| Compound | Space group | Functional | Remark | Bulk modulus B0 [GPa] | lab value |
|---|---|---|---|---|---|
| AsCuS2 | P3m1 | PET-OMAD-S (machine-learned potential) | - | 90 | - |
| beryllium mercury zinc sulfide (BeHgZn2S4) | P3m1, trigonal | MACE-MPA-0 (machine-learned potential) | - | 68 | - |
| WHfCN | Pmn21, orthorhombic | PET-MAD-S 1.6 (machine-learned potential) | - | 289 | - |
| RbTeSeO6 | Imma, orthorhombic | SevenNet-l3i5 (machine-learned potential) | - | 102 | - |
| HfGeO4 | I-4m2 | PET-OMat-S (machine-learned potential) | - | 174 | HfGeO4 (I41/a): bulk modulus 242 GPa (high-pressure angle-dispersive powder X-ray diffraction) |
| LuGa2AlO6 | R3 | DFT-PBEsol | - | 189 | - |
| intermetallic NiCu2Al3 | P4/mmm, tetragonal | PET-OMat-S (machine-learned potential) | - | 132 | - |
| thallium bismuth oxide (TlBiO3) | Pm-3m, cubic | DFT-PBEsol | - | 113 | - |
| BAlAsBi | R3m | PET-OMat-S (machine-learned potential) | - | 66 | - |
| ZnGeN2 | R3m | PET-OMat-S (machine-learned potential) | - | 142 | - |
| strontium iron platinum oxide (Sr2FePtO6) | P4/mmm, tetragonal | PET-OMat-S (machine-learned potential) | - | 136 | - |
| BAs | P-6m2 | DFT (LDA) | - | 64 | BAs (zinc blende, F-43m): bulk modulus 148 GPa |
| InScN2 | P3m1 | PET-OMat-S (machine-learned potential) | - | 128 | - |
| Mn2SeSO8 | Amm2, orthorhombic | MACE-MPA-0 (machine-learned potential) | - | 60 | - |
| TlI | Cmcm | r²SCAN+rVV10 | - | 18 | bulk modulus 17.1 GPa |
| InP | P63/mmc | PET-OMAD-S (machine-learned potential) | - | 76 | InP (F-43m): bulk modulus 71 GPa (from measured elastic constants) |
| CaCdCo2Al8 | Cmmm | MACE-MPA-0 (machine-learned potential) | - | 75 | - |
| AuCu3-type Sn3La | - | DFT (r2SCAN) | - | 60 | bulk modulus 51.5 GPa (295 K, from elastic constants of the neutron phonon dispersion) |
| vanadium tantalum niobium nitride (VTaNb2N4) | P3m1, trigonal | PET-MAD-S 1.6 (machine-learned potential) | - | 282 | - |
| BaI2 | P-62m | PET-OMAD-S (machine-learned potential) | - | 24 | - |
| magnesium mercury zinc oxide (MgHgZn2O4) | Cm, monoclinic | MACE-MPA-0 (machine-learned potential) | - | 98 | - |
| lithium copper nitride (Li7Cu2N3) | R-3m, rhombohedral | DFT-PBE | - | 68 | - |
| CGeSi4 | P3m1 | GFN1-xTB (tight binding) | - | 92 | - |
| Ga5P3As2 | R3m, rhombohedral | GFN1-xTB (tight binding) | - | 64 | - |
| indium gallium telluride (InGaTe2) | P4/mmm, tetragonal | DFT-PBEsol | - | 52 | - |
| sodium palladium carbide (Na2PdC2) | P-3m1, trigonal | DFT-PBEsol | - | 49 | - |
| LaPt3B | P6/mmm | PET-OMat-S (machine-learned potential) | - | 79 | - |
| PbSiCSn | Pmn21, orthorhombic | MACE-MPA-0 (machine-learned potential) | - | 35 | - |
| L12 Pt3Fe | - | DFT-PBE | not the ground state | 228 | - |
| fluorite TiO2 | - | MACE-MPA-0+D3(BJ) (machine-learned potential) | - | 256 | TiO2 (rutile, P42/mnm): bulk modulus 215 GPa |
| aluminum antimonide (AlSb) | F-43m, cubic | PET-OMAD-S (machine-learned potential) | - | 48 | bulk modulus 58.2 GPa |
| CsCuClI | P4/mmm, tetragonal | PET-OMAD-S (machine-learned potential) | - | 17 | - |